Relaxed structures from a DFT study of interstitial Ag in Nb2O5 (C2/c)

They can include metastable forms and reference structures, such as a clean host or a free molecule. Learned potentials proposed many of the starting structures, and made any amorphous part.

A periodic cell (AgNb48O120, charge +1), relaxed in r2SCAN:
169
Lattice="-12.7944 0 -0.0595 -3.5454 7.3394 -10.813 -3.5454 -7.3394 -10.813" pbc="T T T"
O -17.435 -0.362 -20.979
O -7.43 0.496 -20.309
O -10.245 -0.362 -19.647
O -12.771 0.28 -19.165
O -15.618 -0.276 -18.759
O -11.749 -2.081 -18.266
O -18.132 0.373 -18.278
Nb -9.939 -1.191 -17.597
Nb -6.38 -1.199 -17.579
O -8.156 -0.451 -17.605
Nb -16.304 1.29 -17.598
Nb -12.748 1.262 -17.632
O -14.529 2.011 -17.599
O -17.371 -2.077 -16.973
O -10.961 0.36 -16.955
O -17.365 2.812 -16.967
O -13.493 -0.278 -16.474
O -7.122 -2.716 -16.434
O -7.104 2.179 -16.411
O -9.948 -2.163 -16.055
O -16.324 0.29 -16.07
O -9.936 2.719 -16.067
O -12.472 -2.8 -15.563
O -6.061 -0.356 -15.556
O -12.446 2.063 -15.58
O -8.896 -4.43 -14.897
Nb -10.68 -3.697 -14.886
Nb -7.118 -3.699 -14.893
O -15.27 -1.992 -14.919
Nb -17.051 -1.248 -14.932
Nb -13.49 -1.245 -14.935
O -8.869 0.432 -14.905
Nb -10.645 1.163 -14.91
Nb -7.085 1.172 -14.897
O -15.268 2.887 -14.928
Nb -17.06 3.598 -14.941
Nb -13.475 3.59 -14.941
O -11.681 -0.36 -14.255
O -11.677 4.509 -14.254
O -5.341 -2.747 -14.23
O -5.289 2.06 -14.224
O -14.207 0.287 -13.764
O -14.167 5.146 -13.793
O -14.199 -4.623 -13.676
O -7.843 -2.15 -13.73
O -7.824 2.701 -13.722
O -17.194 -5.01 -13.6
O -10.662 -2.709 -13.355
O -17.047 -0.282 -13.385
O -10.637 2.147 -13.367
O -17.116 4.531 -13.386
O -13.169 -2.042 -12.871
O -13.171 2.796 -12.877
O -6.821 -4.5 -12.847
O -6.777 0.362 -12.843
O -6.82 5.227 -12.847
Ag -15.97 -6.077 -12.217
Nb -11.384 -6.075 -12.189
Nb -7.803 -6.069 -12.199
O -9.592 -5.362 -12.198
Nb -14.159 -3.541 -12.187
Nb -5.017 -3.548 -12.203
O -15.987 -2.909 -12.227
Nb -11.356 -1.157 -12.189
Nb -7.819 -1.159 -12.2
O -9.588 -0.406 -12.194
Nb -14.204 1.262 -12.223
Nb -4.975 1.262 -12.168
O -15.987 1.991 -12.226
Nb -11.356 3.662 -12.211
Nb -7.829 3.655 -12.175
O -9.591 4.429 -12.194
Nb -14.107 6.048 -12.223
Nb -5.088 6.047 -12.168
O -12.362 -4.5 -11.543
O -6.01 -2.045 -11.519
O -12.402 0.363 -11.546
O -6.011 2.794 -11.512
O -12.363 5.233 -11.542
O -14.93 -0.281 -11.068
O -14.857 4.531 -11.064
O -8.518 -2.711 -11.036
O -8.546 2.142 -11.022
O -8.506 7.055 -11.036
O -14.781 -4.99 -10.834
O -11.376 -7.055 -10.65
O -4.981 -4.623 -10.712
O -11.332 -2.15 -10.663
O -11.361 2.706 -10.665
O -4.972 0.285 -10.628
O -5.02 5.148 -10.595
O -7.484 -5.25 -10.157
O -13.834 -2.738 -10.163
O -13.895 2.058 -10.164
O -7.498 -0.362 -10.134
O -7.508 4.505 -10.135
Nb -5.698 -6.149 -9.48
O -10.286 -4.429 -9.496
Nb -12.065 -3.699 -9.5
Nb -8.501 -3.697 -9.505
O -3.909 -1.994 -9.472
Nb -14.926 -1.243 -9.519
Nb -5.689 -1.246 -9.456
O -10.313 0.431 -9.485
Nb -12.096 1.173 -9.493
Nb -8.537 1.158 -9.477
O -3.915 2.888 -9.465
Nb -14.916 3.597 -9.508
O -10.299 5.349 -9.496
Nb -12.076 6.08 -9.481
Nb -8.51 6.065 -9.505
Nb -14.865 -6.189 -9.402
Nb -5.709 3.591 -9.448
O -13.108 4.534 -8.856
O -13.064 -5.239 -8.798
O -6.708 -2.799 -8.828
O -13.121 -0.352 -8.835
O -6.736 2.062 -8.81
O -9.233 -2.163 -8.335
O -2.858 0.291 -8.319
O -9.245 2.717 -8.324
O -2.833 5.178 -8.315
O -2.851 -4.624 -8.249
O -5.676 -5.154 -7.958
O -12.059 -2.713 -7.958
O -12.078 2.178 -7.976
O -5.689 -0.277 -7.917
O -5.691 4.593 -7.924
O -8.194 -4.528 -7.462
O -14.604 -2.077 -7.479
O -14.612 2.81 -7.482
O -8.22 0.359 -7.435
Nb -6.406 -3.618 -6.776
O -4.627 -2.879 -6.769
Nb -12.799 -1.2 -6.813
Nb -9.241 -1.193 -6.793
O -11.024 -0.45 -6.784
Nb -6.432 1.261 -6.758
Nb -2.877 1.289 -6.789
O -4.651 2.01 -6.79
Nb -12.791 3.732 -6.826
Nb -9.228 3.721 -6.802
O -11.009 4.457 -6.806
Nb -2.844 -3.604 -6.748
O -13.844 0.371 -6.171
O -7.433 -2.081 -6.123
O -7.443 2.811 -6.116
O -9.947 -2.745 -5.651
O -3.567 -0.277 -5.63
O -9.962 2.183 -5.622
O -12.804 -2.159 -5.263
O -12.791 2.718 -5.322
O -6.411 0.281 -5.225
O -2.574 2.097 -4.776
O -2.529 -2.804 -4.719
O -8.938 -0.362 -4.743
Nb -13.564 1.145 -4.232
O -5.342 -1.993 -4.083
Nb -7.129 -1.273 -4.073
Nb -3.565 -1.258 -4.094
O -11.752 0.497 -4.076
Nb -9.936 1.194 -4.098
O -1.748 -0.366 -3.413
O -8.154 2.091 -3.423
O -4.261 0.279 -2.921
O -7.129 -0.284 -2.539
O -9.648 0.348 -2.037
O -12.448 -0.821 -1.415
O -2.44 0.351 -0.726

A periodic cell (AgNb48O120, charge +3), relaxed in r2SCAN:
169
Lattice="-12.7944 0 -0.0595 -3.5454 7.3394 -10.813 -3.5454 -7.3394 -10.813" pbc="T T T"
O -17.438 -0.38 -20.995
O -7.467 0.422 -20.283
O -10.268 -0.368 -19.639
O -12.782 0.287 -19.155
O -15.64 -0.307 -18.771
O -11.766 -2.084 -18.27
O -18.15 0.357 -18.294
O -14.557 1.991 -17.676
Nb -9.952 -1.184 -17.594
Nb -6.384 -1.179 -17.585
O -8.172 -0.456 -17.583
Nb -16.338 1.229 -17.608
Nb -12.783 1.241 -17.605
O -17.39 -2.083 -16.958
O -17.357 2.792 -16.98
O -10.967 0.365 -16.942
O -13.51 -0.278 -16.453
O -7.108 -2.722 -16.403
O -7.096 2.16 -16.45
O -9.965 -2.173 -16.054
O -16.326 0.271 -16.065
O -9.895 2.745 -16.02
O -12.487 -2.817 -15.588
O -12.454 2.074 -15.575
O -6.069 -0.36 -15.532
Nb -10.677 -3.813 -15.046
O -8.896 -4.448 -14.905
Nb -7.086 -3.706 -14.879
O -15.301 -2.013 -14.929
Nb -17.089 -1.261 -14.909
Nb -13.536 -1.3 -14.935
O -8.871 0.446 -14.888
Nb -10.627 1.224 -14.936
Nb -7.089 1.199 -14.907
O -15.266 2.869 -14.943
Nb -17.041 3.614 -14.94
Nb -13.487 3.61 -14.933
O -11.664 -0.389 -14.272
O -11.686 4.511 -14.254
O -5.303 -2.818 -14.2
O -5.286 2.083 -14.226
O -14.231 -4.641 -13.792
O -14.233 5.128 -13.757
O -7.815 -2.191 -13.677
O -14.179 0.262 -13.739
O -7.813 2.727 -13.741
O -17.074 -5.188 -13.37
O -10.6 -2.745 -13.405
O -17.053 -0.271 -13.38
O -10.669 2.13 -13.354
O -17.046 4.597 -13.398
O -13.159 -2.108 -12.903
O -13.177 2.797 -12.871
O -6.784 5.243 -12.852
O -6.81 -4.544 -12.816
O -6.767 0.387 -12.847
Nb -11.414 -0.985 -12.365
O -9.627 -5.429 -12.342
Nb -14.193 -3.663 -12.26
O -15.995 2.04 -12.255
Nb -11.521 -6.29 -12.249
Nb -7.744 -6.146 -12.202
Nb -4.967 -3.641 -12.158
O -15.979 -2.928 -12.218
Nb -7.74 -1.145 -12.183
O -9.586 -0.492 -12.181
Nb -14.239 1.294 -12.231
Nb -4.977 1.298 -12.184
Nb -11.382 3.701 -12.195
Nb -7.818 3.703 -12.2
O -9.602 4.428 -12.207
Nb -14.265 6.059 -12.197
Nb -4.984 6.115 -12.184
Ag -10.254 -3.667 -11.676
O -12.485 -4.65 -11.572
O -5.938 -2.045 -11.53
O -12.388 0.392 -11.537
O -6.01 2.811 -11.524
O -12.413 5.234 -11.547
O -14.95 -5.174 -11.051
O -14.902 -0.268 -11.068
O -8.531 2.158 -11.046
O -14.949 4.573 -11.048
O -8.554 7.056 -11.04
O -8.322 -2.657 -10.908
O -11.328 -2.214 -10.82
O -11.365 -7.1 -10.648
O -5.001 -4.62 -10.617
O -4.927 0.315 -10.633
O -11.374 2.73 -10.65
O -4.974 5.158 -10.638
O -13.85 -2.797 -10.18
O -13.899 2.071 -10.168
O -7.503 4.531 -10.152
O -7.515 -5.273 -10.13
O -7.449 -0.328 -10.14
O -10.285 -4.347 -9.737
Nb -14.942 -6.192 -9.541
Nb -5.695 -6.172 -9.459
Nb -12.217 -3.709 -9.463
O -3.873 -1.989 -9.473
Nb -14.903 -1.217 -9.514
Nb -5.63 -1.209 -9.511
O -10.307 0.45 -9.501
Nb -12.076 1.214 -9.465
Nb -8.525 1.188 -9.502
O -3.925 2.88 -9.459
Nb -14.942 3.588 -9.491
Nb -5.711 3.629 -9.467
O -10.312 5.334 -9.492
Nb -12.113 6.027 -9.48
Nb -8.533 6.065 -9.501
Nb -8.344 -3.689 -9.363
O -13.089 -0.363 -8.855
O -13.106 -5.277 -8.845
O -6.644 -2.792 -8.785
O -6.725 2.086 -8.821
O -13.13 4.502 -8.841
O -9.249 2.73 -8.356
O -2.821 -4.627 -8.322
O -9.263 -2.192 -8.318
O -2.827 0.286 -8.307
O -2.848 5.157 -8.295
O -12.052 -2.735 -7.963
O -5.685 -5.175 -7.923
O -5.642 -0.277 -7.941
O -12.076 2.166 -7.923
O -5.695 4.61 -7.933
O -14.57 -2.093 -7.495
O -8.2 0.344 -7.463
O -14.614 2.8 -7.466
O -8.192 -4.527 -7.432
Nb -6.335 -3.62 -6.757
Nb -2.792 -3.646 -6.789
O -4.577 -2.89 -6.761
Nb -12.811 -1.158 -6.79
Nb -9.244 -1.179 -6.797
O -11.016 -0.449 -6.808
Nb -6.401 1.225 -6.806
Nb -2.853 1.263 -6.751
O -4.63 1.992 -6.771
Nb -12.827 3.714 -6.776
Nb -9.272 3.73 -6.832
O -11.043 4.457 -6.81
O -13.831 0.365 -6.15
O -7.412 -2.099 -6.138
O -7.437 2.804 -6.147
O -9.968 2.156 -5.687
O -9.943 -2.733 -5.642
O -3.55 -0.296 -5.622
O -12.785 -2.175 -5.28
O -6.407 0.27 -5.255
O -12.814 2.729 -5.246
O -8.922 -0.375 -4.765
O -2.505 -2.828 -4.74
O -2.54 2.078 -4.72
Nb -9.978 1.165 -4.165
O -5.329 -2.011 -4.098
Nb -7.11 -1.317 -4.125
Nb -3.528 -1.3 -4.098
O -11.753 0.432 -4.134
Nb -13.53 1.175 -4.099
O -8.163 2.066 -3.475
O -1.753 -0.379 -3.412
O -4.253 0.254 -2.934
O -7.093 -0.342 -2.557
O -9.678 0.296 -2.094
O -12.456 -0.467 -1.414
O -2.461 0.348 -0.71

A periodic cell (AgNb48O120, charge +2, atomic moments summing to 0.9 μB), relaxed in r2SCAN:
169
Lattice="-12.7944 0 -0.0595 -3.5454 7.3394 -10.813 -3.5454 -7.3394 -10.813" pbc="T T T"
O -17.429 -0.408 -20.977
O -7.447 0.488 -20.285
O -10.258 -0.38 -19.624
O -12.77 0.275 -19.15
O -15.611 -0.278 -18.78
O -18.119 0.339 -18.268
O -11.746 -2.08 -18.244
Nb -9.939 -1.196 -17.564
O -8.157 -0.445 -17.578
Nb -16.3 1.283 -17.599
Nb -12.741 1.262 -17.619
O -14.529 2.002 -17.6
Nb -6.393 -1.213 -17.547
O -17.372 -2.084 -16.949
O -10.962 0.36 -16.938
O -17.325 2.804 -16.916
O -13.492 -0.272 -16.46
O -7.124 -2.74 -16.44
O -7.086 2.181 -16.366
O -16.311 0.274 -16.071
O -9.923 2.717 -16.071
O -9.937 -2.159 -16.022
O -12.44 2.085 -15.571
O -12.471 -2.794 -15.549
O -6.06 -0.366 -15.528
O -8.911 -4.448 -14.898
Nb -10.695 -3.697 -14.869
Nb -7.145 -3.726 -14.898
O -15.27 -1.99 -14.887
Nb -17.044 -1.239 -14.925
Nb -13.491 -1.234 -14.917
O -8.869 0.445 -14.877
Nb -10.65 1.181 -14.887
Nb -7.087 1.17 -14.856
O -15.236 2.885 -14.895
Nb -17.011 3.606 -14.88
Nb -13.455 3.629 -14.934
O -5.301 -2.814 -14.231
O -11.68 -0.356 -14.235
O -5.268 2.082 -14.191
O -11.669 4.537 -14.247
O -14.215 -4.625 -13.75
O -14.195 0.303 -13.758
O -14.203 5.175 -13.783
O -7.808 -2.161 -13.736
O -7.8 2.723 -13.707
O -17.046 -5.175 -13.405
O -17.05 -0.286 -13.372
O -10.641 2.181 -13.362
O -17.03 4.607 -13.355
O -10.666 -2.717 -13.334
O -6.83 -4.538 -12.882
O -13.181 -2.073 -12.871
O -13.154 2.833 -12.873
O -6.771 0.366 -12.82
O -6.764 5.255 -12.836
Nb -5.074 -3.602 -12.301
Nb -11.384 -6.104 -12.191
Nb -7.834 -6.099 -12.172
O -9.608 -5.356 -12.189
Nb -14.127 -3.628 -12.249
O -15.997 -2.97 -12.172
Nb -11.359 -1.155 -12.182
Nb -7.803 -1.175 -12.197
O -9.581 -0.434 -12.184
Nb -14.175 1.309 -12.235
Nb -4.961 1.282 -12.156
O -15.973 2.007 -12.219
Nb -11.343 3.743 -12.217
Nb -7.782 3.718 -12.185
O -9.568 4.462 -12.195
Nb -14.199 6.129 -12.242
Nb -4.962 6.152 -12.157
O -12.424 -4.541 -11.534
O -5.982 -2.062 -11.525
O -12.395 0.381 -11.541
O -5.989 2.817 -11.504
O -12.383 5.26 -11.548
O -14.915 -0.245 -11.071
O -14.909 4.606 -11.063
O -8.498 -2.721 -11.037
O -8.524 2.19 -11.013
O -8.545 7.037 -11.028
O -14.927 -5.158 -10.932
O -5.144 -4.68 -10.77
O -11.368 -2.162 -10.663
O -11.342 2.755 -10.665
O -11.376 -7.075 -10.65
O -4.964 0.307 -10.613
O -4.959 5.184 -10.611
O -13.864 -2.739 -10.152
O -13.875 2.101 -10.17
O -7.543 -5.286 -10.135
O -7.505 -0.338 -10.136
O -7.477 4.534 -10.132
Ag -3.356 -3.699 -9.89
Nb -5.738 -6.193 -9.487
O -10.305 -4.412 -9.496
Nb -12.095 -3.694 -9.478
Nb -8.517 -3.702 -9.496
Nb -14.799 -1.085 -9.479
O -10.291 0.467 -9.489
Nb -8.518 1.231 -9.469
Nb -12.039 1.26 -9.513
O -3.892 2.91 -9.453
Nb -14.905 3.636 -9.518
Nb -5.675 3.637 -9.457
O -10.281 5.301 -9.475
Nb -12.044 6.044 -9.481
Nb -8.51 6.056 -9.486
Nb -14.864 -6.316 -9.402
Nb -5.765 -1.177 -9.447
O -3.898 -1.807 -9.329
O -13.098 -5.256 -8.821
O -6.685 -2.794 -8.838
O -13.075 -0.314 -8.825
O -6.712 2.103 -8.803
O -13.103 4.534 -8.842
O -9.21 -2.153 -8.341
O -2.825 0.364 -8.295
O -9.247 2.749 -8.318
O -2.828 5.195 -8.303
O -2.795 -4.704 -8.126
O -5.667 -5.141 -7.995
O -12.059 2.197 -7.957
O -12.073 -2.709 -7.945
O -5.714 -0.244 -7.895
O -5.674 4.614 -7.916
O -8.184 -4.526 -7.458
O -14.598 2.833 -7.458
O -14.585 -2.071 -7.439
O -8.206 0.388 -7.426
Nb -6.395 -3.629 -6.78
O -4.588 -2.909 -6.771
Nb -12.774 -1.179 -6.755
Nb -9.211 -1.172 -6.802
O -10.994 -0.447 -6.781
Nb -12.799 3.722 -6.782
Nb -9.242 3.734 -6.777
O -11.019 4.467 -6.778
Nb -6.416 1.304 -6.741
Nb -2.833 1.312 -6.723
O -4.618 2.014 -6.744
Nb -2.798 -3.561 -6.622
O -7.402 -2.079 -6.127
O -13.816 0.367 -6.146
O -7.441 2.834 -6.105
O -9.928 -2.729 -5.654
O -3.537 -0.279 -5.597
O -9.95 2.175 -5.624
O -12.789 2.724 -5.261
O -12.772 -2.163 -5.226
O -6.396 0.301 -5.217
O -8.906 -0.369 -4.752
O -2.499 -2.813 -4.686
O -2.529 2.092 -4.712
O -5.314 -1.994 -4.077
Nb -7.092 -1.259 -4.085
O -11.717 0.44 -4.098
Nb -13.495 1.166 -4.113
Nb -9.929 1.161 -4.111
Nb -3.539 -1.238 -4.047
O -1.739 -0.363 -3.388
O -8.156 2.087 -3.412
O -4.288 0.275 -2.909
O -7.113 -0.285 -2.537
O -9.639 0.356 -2.047
O -12.427 -0.453 -1.399
O -2.487 0.332 -0.709

A periodic cell (AgNb48O120, charge +5), relaxed in r2SCAN:
169
Lattice="-12.7944 0 -0.0595 -3.5454 7.3394 -10.813 -3.5454 -7.3394 -10.813" pbc="T T T"
O -17.436 -0.389 -20.964
O -7.427 0.467 -20.308
O -10.253 -0.363 -19.63
O -12.778 0.283 -19.141
O -15.635 -0.309 -18.743
O -18.143 0.383 -18.309
O -11.759 -2.078 -18.248
O -14.554 1.999 -17.658
Nb -9.953 -1.196 -17.561
Nb -6.388 -1.171 -17.583
O -8.176 -0.452 -17.587
Nb -16.327 1.221 -17.583
Nb -12.809 1.19 -17.568
O -17.392 -2.064 -16.951
O -17.356 2.8 -16.965
O -10.964 0.371 -16.933
O -7.103 2.171 -16.459
O -7.108 -2.716 -16.412
O -13.521 -0.291 -16.437
O -9.963 -2.159 -16.003
O -16.317 0.281 -16.032
O -9.883 2.767 -16.016
O -12.451 2.083 -15.569
O -12.482 -2.815 -15.546
O -6.067 -0.344 -15.53
Nb -10.676 -3.819 -15.024
O -8.9 -4.442 -14.878
Nb -7.092 -3.685 -14.877
O -15.308 -2.014 -14.908
Nb -17.108 -1.252 -14.895
Nb -13.552 -1.317 -14.904
O -8.877 0.456 -14.894
Nb -7.101 1.215 -14.912
Nb -10.625 1.25 -14.937
O -15.265 2.887 -14.931
Nb -17.036 3.635 -14.932
Nb -13.486 3.627 -14.929
O -11.645 -0.394 -14.264
O -11.676 4.515 -14.256
O -5.313 -2.81 -14.189
O -5.288 2.087 -14.212
O -14.176 -4.614 -13.752
O -14.213 5.156 -13.756
O -7.826 -2.164 -13.707
O -14.164 0.266 -13.719
O -7.81 2.732 -13.736
O -17.069 -0.28 -13.357
O -17.04 4.603 -13.378
O -17.061 -5.178 -13.341
O -10.595 -2.766 -13.315
O -10.676 2.13 -13.343
O -13.15 -2.071 -12.876
O -13.181 2.808 -12.861
O -6.796 -4.54 -12.815
O -6.792 0.373 -12.849
O -6.783 5.255 -12.837
Nb -11.417 -0.931 -12.376
O -9.625 -5.365 -12.279
Nb -7.732 -6.137 -12.177
Nb -4.991 -3.661 -12.153
Nb -14.219 -3.602 -12.244
O -15.982 -2.913 -12.227
Nb -7.763 -1.143 -12.196
O -9.599 -0.464 -12.167
Nb -14.242 1.308 -12.218
Nb -4.986 1.33 -12.216
O -16.006 2.044 -12.248
Nb -11.385 3.704 -12.176
Nb -7.822 3.709 -12.192
O -9.602 4.426 -12.197
Nb -14.274 6.048 -12.173
Nb -4.978 6.112 -12.17
O -12.173 -4.52 -11.602
Ag -10.335 -3.658 -11.566
O -6.061 -2.107 -11.495
O -12.39 0.406 -11.508
O -6.006 2.817 -11.521
O -12.4 5.251 -11.541
O -8.571 -2.848 -11.082
O -14.904 -0.258 -11.05
O -14.688 -5.153 -11.046
O -8.519 2.156 -11.035
O -14.945 4.57 -11.046
O -8.56 7.076 -11.02
O -11.313 -2.167 -10.76
O -11.375 -7.093 -10.63
O -4.976 -4.618 -10.611
O -4.97 0.317 -10.648
O -11.378 2.742 -10.628
O -4.974 5.169 -10.618
O -13.828 -2.776 -10.16
O -13.905 2.077 -10.154
O -7.496 -5.257 -10.11
O -7.518 -0.4 -10.146
O -7.499 4.534 -10.142
O -10.29 -4.318 -9.68
Nb -14.895 -6.193 -9.516
O -3.884 -1.981 -9.483
Nb -14.919 -1.176 -9.481
Nb -5.621 -1.159 -9.537
O -10.316 0.463 -9.483
Nb -8.532 1.178 -9.498
Nb -14.944 3.592 -9.47
O -10.301 5.337 -9.477
Nb -12.101 6.026 -9.456
Nb -8.526 6.065 -9.49
Nb -5.683 -6.188 -9.45
Nb -12.246 -3.656 -9.377
Nb -12.084 1.232 -9.437
O -3.925 2.889 -9.447
Nb -5.716 3.633 -9.449
Nb -8.309 -3.716 -9.257
O -13.07 -5.26 -8.808
O -6.667 -2.796 -8.83
O -13.089 -0.355 -8.828
O -6.725 2.074 -8.821
O -13.124 4.507 -8.828
O -2.795 -4.598 -8.339
O -9.25 -2.152 -8.349
O -2.839 0.3 -8.284
O -9.245 2.73 -8.339
O -2.847 5.18 -8.298
O -5.694 -5.16 -7.921
O -12.026 -2.721 -7.876
O -5.662 -0.288 -7.935
O -12.081 2.176 -7.893
O -5.703 4.603 -7.909
O -14.558 -2.08 -7.478
O -14.621 2.819 -7.452
O -8.229 -4.526 -7.449
O -8.206 0.354 -7.447
Nb -6.286 -3.614 -6.761
Nb -2.765 -3.647 -6.786
O -4.561 -2.867 -6.764
Nb -9.262 -1.167 -6.798
Nb -12.821 -1.118 -6.755
O -11.018 -0.422 -6.792
Nb -6.413 1.224 -6.798
O -4.642 2.002 -6.762
Nb -12.824 3.73 -6.756
Nb -9.271 3.73 -6.82
O -11.037 4.466 -6.792
Nb -2.868 1.294 -6.723
O -7.399 -2.099 -6.149
O -13.836 0.395 -6.125
O -7.43 2.813 -6.112
O -9.958 2.17 -5.658
O -9.929 -2.724 -5.648
O -3.546 -0.277 -5.602
O -12.793 -2.145 -5.247
O -6.405 0.272 -5.246
O -12.818 2.754 -5.218
O -8.916 -0.368 -4.751
O -2.504 -2.814 -4.726
O -2.543 2.093 -4.707
Nb -7.09 -1.358 -4.18
O -5.319 -2.019 -4.107
Nb -3.511 -1.283 -4.081
O -11.749 0.459 -4.114
Nb -13.524 1.194 -4.084
Nb -9.964 1.173 -4.142
O -8.126 2.044 -3.457
O -1.755 -0.359 -3.392
O -4.267 0.269 -2.907
O -7.004 -0.389 -2.548
O -9.667 0.33 -2.052
Nb -7.898 0.915 -1.489
O -12.452 -0.453 -1.401
O -2.459 0.364 -0.689

A periodic cell (AgNb48O120, charge +4, atomic moments summing to 0.9 μB), relaxed in r2SCAN:
169
Lattice="-12.7944 0 -0.0595 -3.5454 7.3394 -10.813 -3.5454 -7.3394 -10.813" pbc="T T T"
O -17.427 -0.375 -20.985
O -7.436 0.454 -20.311
O -10.252 -0.354 -19.645
O -12.772 0.301 -19.159
O -15.627 -0.297 -18.765
O -11.755 -2.068 -18.27
O -18.137 0.381 -18.311
O -14.544 2.007 -17.671
Nb -9.942 -1.177 -17.588
Nb -6.376 -1.161 -17.59
O -8.164 -0.441 -17.595
Nb -16.323 1.24 -17.601
Nb -12.78 1.238 -17.602
O -17.381 -2.061 -16.962
O -17.345 2.809 -16.984
O -10.957 0.378 -16.946
O -13.505 -0.271 -16.457
O -7.086 2.178 -16.463
O -7.1 -2.707 -16.416
O -16.315 0.287 -16.057
O -9.955 -2.156 -16.042
O -9.881 2.763 -16.035
O -12.475 -2.802 -15.576
O -12.443 2.092 -15.581
O -6.06 -0.34 -15.54
Nb -10.672 -3.799 -15.037
O -8.892 -4.43 -14.901
Nb -7.083 -3.685 -14.888
O -15.294 -1.999 -14.923
Nb -13.531 -1.287 -14.933
Nb -17.086 -1.248 -14.91
O -8.864 0.465 -14.901
Nb -10.617 1.243 -14.944
Nb -7.082 1.218 -14.919
O -15.255 2.891 -14.944
Nb -17.03 3.633 -14.945
Nb -13.475 3.631 -14.941
O -11.649 -0.377 -14.274
O -11.672 4.529 -14.266
O -5.3 -2.802 -14.203
O -5.278 2.099 -14.23
O -14.193 -4.615 -13.783
O -14.215 5.155 -13.764
O -7.812 -2.165 -13.702
O -14.165 0.277 -13.739
O -7.803 2.743 -13.748
O -17.059 -5.169 -13.366
O -10.597 -2.742 -13.371
O -17.053 -0.261 -13.379
O -10.661 2.148 -13.362
O -17.037 4.614 -13.401
O -13.145 -2.077 -12.895
O -6.77 0.395 -12.858
O -13.17 2.815 -12.875
O -6.777 5.261 -12.856
O -6.796 -4.53 -12.823
Nb -11.407 -0.946 -12.372
O -9.618 -5.38 -12.319
Nb -14.198 -3.616 -12.265
O -15.992 2.054 -12.258
Nb -7.735 -6.13 -12.203
Nb -4.973 -3.635 -12.165
O -15.973 -2.908 -12.23
Nb -7.743 -1.132 -12.2
O -9.584 -0.46 -12.19
Nb -14.233 1.315 -12.234
Nb -4.974 1.319 -12.203
Nb -11.371 3.717 -12.196
Nb -7.809 3.717 -12.205
O -9.591 4.441 -12.209
Nb -14.266 6.055 -12.189
Nb -4.974 6.129 -12.188
O -12.326 -4.573 -11.589
Ag -10.3 -3.654 -11.628
O -12.397 5.255 -11.553
O -5.983 -2.057 -11.524
O -12.382 0.415 -11.533
O -6.001 2.826 -11.53
O -14.793 -5.154 -11.06
O -14.894 -0.25 -11.068
O -14.942 4.58 -11.053
O -8.429 -2.727 -11
O -8.517 2.168 -11.048
O -8.547 7.078 -11.041
O -11.315 -2.174 -10.796
O -11.366 2.748 -10.651
O -11.361 -7.082 -10.646
O -4.978 -4.609 -10.626
O -4.943 0.327 -10.647
O -4.967 5.174 -10.64
O -13.833 -2.777 -10.178
O -7.475 -0.352 -10.153
O -13.893 2.088 -10.168
O -7.494 4.546 -10.155
O -7.499 -5.257 -10.127
O -10.282 -4.322 -9.706
Nb -14.91 -6.183 -9.534
Nb -5.68 -6.168 -9.468
O -3.87 -1.97 -9.488
Nb -14.901 -1.187 -9.508
Nb -5.622 -1.179 -9.527
O -10.303 0.468 -9.504
Nb -12.07 1.235 -9.461
Nb -8.52 1.196 -9.507
O -3.917 2.895 -9.459
Nb -14.935 3.599 -9.482
Nb -5.704 3.643 -9.47
O -10.299 5.349 -9.495
Nb -12.098 6.04 -9.474
Nb -8.521 6.078 -9.504
Nb -12.226 -3.672 -9.425
Nb -8.329 -3.692 -9.336
O -13.081 -0.344 -8.852
O -13.076 -5.26 -8.833
O -6.656 -2.782 -8.828
O -6.716 2.092 -8.826
O -13.119 4.517 -8.842
O -9.239 2.742 -8.355
O -2.796 -4.603 -8.34
O -9.249 -2.165 -8.335
O -2.826 0.306 -8.307
O -2.839 5.179 -8.302
O -5.675 -5.158 -7.937
O -12.035 -2.712 -7.926
O -5.645 -0.268 -7.948
O -12.068 2.185 -7.92
O -5.691 4.62 -7.933
O -14.56 -2.072 -7.495
O -8.195 0.36 -7.464
O -14.608 2.821 -7.468
O -8.192 -4.513 -7.447
Nb -6.313 -3.612 -6.773
Nb -2.776 -3.631 -6.798
O -4.566 -2.874 -6.783
Nb -9.245 -1.159 -6.806
Nb -12.806 -1.126 -6.78
O -11.01 -0.42 -6.806
Nb -6.397 1.244 -6.811
O -4.627 2.009 -6.771
Nb -12.813 3.736 -6.775
Nb -9.261 3.744 -6.835
O -11.03 4.475 -6.807
Nb -2.849 1.286 -6.748
O -7.398 -2.087 -6.153
O -13.829 0.393 -6.148
O -7.428 2.82 -6.14
O -9.929 -2.716 -5.653
O -9.958 2.177 -5.681
O -3.541 -0.277 -5.622
O -12.781 -2.145 -5.272
O -6.398 0.281 -5.261
O -12.806 2.752 -5.243
O -8.91 -0.358 -4.765
O -2.497 -2.809 -4.747
O -2.533 2.098 -4.72
Nb -7.089 -1.325 -4.171
Nb -9.968 1.182 -4.163
O -5.314 -2.008 -4.119
Nb -3.509 -1.281 -4.099
O -11.745 0.457 -4.135
Nb -13.522 1.199 -4.099
O -8.134 2.065 -3.471
O -1.747 -0.357 -3.411
O -4.256 0.273 -2.933
O -7.027 -0.359 -2.559
O -9.665 0.326 -2.078
Nb -7.924 0.973 -1.483
O -12.447 -0.448 -1.415
O -2.453 0.367 -0.713
